formula	space group	case	theory	remark	result	experiment
orthorhombic CaIrIn	Pnma, orthorhombic	-	MACE-MPA-0 (machine-learned potential)	-	isotropic shear modulus μ (Hill approximation) 29.32 GPa; isotropic Young's modulus in the Voigt–Reuss–Hill (VRH) scheme 78.17 GPa; polycrystalline Poisson's ratio ν (Hill average) 0.333; longitudinal sound speed in the polycrystalline material 3.701 km/s; speed of sound (shear waves, polycrystal) 1.851 km/s; Debye temperature (elastic) 219.1 K	-
trigonal Sc₂Zn₂O₅	P3̄m1, trigonal	-	RS-DDH	-	calculated direct band gap 4.568 eV	-
rhombohedral C₅N₄	R3c, rhombohedral	under biaxial strain of +3% in the (112̄0) plane, other dimensions fixed	r²SCAN+D3(BJ)	-	calculated direct band gap 6.257 eV	-
L21 CrCo₂Ge	-	-3% equibiaxial strain in (110)	DFT-PBEsol	-	calculated Eg 0.00 eV	-
Ce3LuTe2SeS	Pm	-	DFT-PBEsol	-	average Ce-site bond length (6 nearest neighbors) 2.990 Å	-
cubic Ti	Pm3̄n, cubic	-	MACE-MPA-0 (machine-learned potential)	-	cell volume per atom 17.3 Å3/atom	Ti (P63/mmc): volume 17.64 Å³/atom (diffraction)
trigonal Li₃YAs₂	P3̄m1, trigonal	-	DFT-PBEsol	-	isotropic shear modulus μ (Hill approximation) 49.04 GPa; isotropic Young's modulus in the Voigt–Reuss–Hill (VRH) scheme 114.8 GPa; C11 132.3 GPa; C12 23.49 GPa; C13 22.79 GPa; C33 120.8 GPa	-
tetragonal Zr₂IrPd₃Si₄	P4̄m2, tetragonal	-	SG4	-	cell volume per atom 15.6 Å3/atom	-
tetragonal V₃Rh₂Pt	P4/mmm, tetragonal	-	DFT-HSE06	-	N(E) within ~0.2 eV of EF 0.721 states/eV per atom	-
tetragonal TaRh₂	I4₁/amd, tetragonal	-	OFR2	doubtful: it includes the strain energy of another functional's geometry	formation energy per atom -0.58 eV atom⁻¹	-
Al2Sc3Ga2N7	I4mm	-	DFT-r2SCAN	-	cell volume per atom 10.1 Å3/atom	-
monoclinic TaAu₆Ni₂	C2/m, monoclinic	-	DFT-r2SCAN	-	crystallographic density Dx 17.03 g/cm³; mean NN distance 2.710 Å; length of lattice vector a 9.241 Å; b-axis lattice constant 3.830 Å; cell length c 8.553 Å; angle β between the conventional lattice vectors a and c 107.6 °	-
Ba2IrPtO6	Fm-3m	-	MS0	-	N(E) within ~0.2 eV of EF 1.121 states/eV per atom	-
rhombohedral Zr₂OsCo	R3̄m, rhombohedral	-3% equibiaxial strain in (110)	DFT-r2SCAN	not the ground state	calculated Eg 0.00 eV	-
ZrNbCoSi2	I-4m2	-	DFT (LDA)	-	net magnetic moment μ 0.25 Bohr magnetons per atom	-
trigonal ZrTi₂Pt₃Si₃	P3m1, trigonal	-2% equibiaxial strain in (0001)	M08-SO	-	calculated direct band gap 4.332 eV	-